Simulation summary

crystal & space group & case & experiment & theory & remark & result \\
\hline
Ba2BiInO6 & Fm-3m, cubic & - & - & r²SCAN & - & density 7.60 g/cm³; energy above competing phases -28 meV/atom; cohesive energy 4.69 eV/atom; states at Fermi level 0.01 per eV per atom \\
Mg3Te2Se(100) & Cmc2_1, orthorhombic & - & - & r²SCAN+rVV10 & - & ionization potential 6.35 eV \\
Sc3O & P6_3/mcm, hexagonal & - & - & r²SCAN & - & density 3.42 g/cm³; energy above competing phases 32 meV/atom; cohesive energy 5.31 eV/atom; states at Fermi level 0.78 per eV per atom \\
NaY3C2 & P63/mmc & - & - & r²SCAN & - & theoretical band gap 0.00 eV \\
Cd4(SH)S3Cl & P2_1/m, monoclinic & - & - & r²SCAN+rVV10 & - & volume 23.7 Å³ per atom \\
Ba2Y3Te6 & C2/m, monoclinic & neutral v_Te center & - & r²SCAN+rVV10 & - & change of the net moment by a vacancy 0.00 μB \\
NbTcO4 & Pbcn, orthorhombic & - & - & r²SCAN & - & net moment 0.00 μB per atom \\
Mn4ScN5 & R-3m, rhombohedral & neutral v_N center, N-rich limit & - & r²SCAN & - & defect formation energy 0.61 eV \\
Sr2BeS3 & Pnma & - & - & HSE06 & - & theoretical band gap 3.26 eV \\
Ta3Ir12Ge2 & Cm, monoclinic & - & - & r²SCAN & with spin-orbit coupling & energy above competing phases 72 meV/atom \\
CuBe2AlTe4 & I-42m & - & - & HSE06+D3 & - & energy of formation -0.41 eV per atom \\
AlTaO4 & I41md & - & AlTaO4 (C2/m): volume 11.73 Å³/atom (diffraction) & r²SCAN & - & volume 10.3 Å³ per atom \\
Cs2SnS3 & C2/m & - & - & r²SCAN+rVV10 & - & energy of formation -1.16 eV per atom \\
Os15Cu & P-6m2 & no spin & - & r²SCAN & - & volume 13.9 Å³ per atom \\
LiCuO2 & C2/c, monoclinic & - & - & r²SCAN+U & - & net moment 0.00 μB per atom \\
YAl3O6 & C2/c & - & - & HSE06 & - & theoretical least direct gap 6.54 eV; theoretical band gap with spin-orbit coupling 6.25 eV \\